- CdSiO3 (cadmium metasilicate) (Pmma): SOGGA calculated band gap 1.93 eV [observed: CdSiO3 (P21/c): band gap = 5.1 eV (powder, 10 K, synchrotron UV-VUV luminescence excitation edge)]
- GaAl3PSb3 (R3m): MS2 calculated band gap 0.00 eV
- Pd3In2Sn3 (R-3m), P = 5 GPa: optB88-vdW density of states within about 0.2 eV of the Fermi level 0.349 states/eV per atom
- LuMn2Sn2 (I4/mmm): r2SCAN (remark: not the ground state) net magnetic moment 0.00 μB per atom
- Ge2ZrF8 (C2/m): r2SCAN+rVV10 formation energy -3.01 eV per atom
- ScGeSbSe4 (R3m), +0.8% biaxial strain in the (0001) plane: r2SCAN+rVV10 energy relative to the unstrained cell 0.982 meV/atom, mean in-plane stress, positive in tension 0.795 GPa
- Ta5AgIn4 (P4/mmm), P = 16 GPa: LDA density of states within about 0.2 eV of the Fermi level 0.537 states/eV per atom
- AgHgSI (Pmma), +0.8% biaxial strain parallel to (001): r2SCAN energy relative to the unstrained cell 0.262 meV/atom, mean in-plane stress, positive in tension 0.191 GPa
- Rb2MnI4 (I4/mmm): PBEsol (remark: not the ground state) formation energy -1.16 eV per atom
- IrAsTe (Pmn21): vdW-DF2 bulk modulus 94 GPa
- K2TeBrCl5 (I4mm): r2SCAN lattice constant a 7.234 Å, lattice constant c 10.40 Å, density 2.824 g/cm³, mean distance to the nearest neighbour 2.800 Å, shortest distance from Br to its first shell of neighbours 2.692 Å, longest distance from Br to its first shell of neighbours 2.692 Å
- Hf3TaSn2 (P-3m1): WC density of states within about 0.2 eV of the Fermi level 0.519 states/eV per atom
- Os2Ni9As (P4/mmm): PBEsol+DMFT largest lasting moment of a d shell in the paramagnet 0.153 μB, largest instantaneous moment of a d shell 1.066 μB, mass enhancement of the quasiparticles 1.374
- triclinic silver dimolybdate, +2% (100) biaxial strain, out-of-plane dimension fixed: r2SCAN+rVV10 (remark: doubtful) hole mass (harmonic mean over directions) 2.078 m_e
- AgCuCl6 (R-3): CHGNet 0.3.0 (machine-learned potential) volume 22.7 Å³ per atom
- Cs2CoSeSF (Cm), -1% uniaxial deformation along [11-20]: r2SCAN (remark: doubtful) mean electron effective mass 0.92 electron masses